[r2SCAN] orthorhombic divanadium pentoxide(010) (Pmmn), 11.6 Å thin film: electron affinity (EA) = 5.5 eV [measured: V2O5 (Pmmn): electron affinity 6.46 eV]
[rev-vdW-DF2] monoclinic manganese thiophosphate (C2/m): highest spin magnetic moment among all atomic sites = 4.156 μ_B [measured: ordered moment 4.43 μB (monoclinic layered, antiferromagnetic, for Mn, neutron powder diffraction)]
[PBEsol+D3(BJ)] cubic ordered Na₀.₇₅Li₀.₂₅H (Pm3̄m): volume per atom = 12 Å³/atom
[PBE+D4] 4H-carborundum(101̄0), H-passivated thin film, t = 8.0 Å: calculated electronic band gap = 3.0 eV [measured: bulk SiC (4H, P63mc): band gap 3.2 eV (298 K)]
[PBE] monoclinic AgFeGa₄Se₈ (C2), neutral Fe interstitial, 28-atom cell, chemical potentials of the pure elements: energy of formation = 0.1 eV
[PET-OMAD-S (machine-learned potential)] trigonal W₂MoO₉ (P3̄m1): B0 = 227 GPa
[PBE] 3R-silver indium oxide(101̄0), 4.8 Å thin film: γ_surf = 1.4 J/m^2
[r2SCAN] TaNi3 (Pmmn): lattice constant a = 4.211 Å, unit-cell edge length b = 5.064 Å, unit-cell parameter c = 4.508 Å, mass density = 12.33 g/cm³, ⟨dNN⟩ = 2.505 Å, minimum distance between any two atoms = 2.495 Å [measured: a = 4.24, b = 5.1, c = 4.52 Å (diffraction, on the paper's own axes)]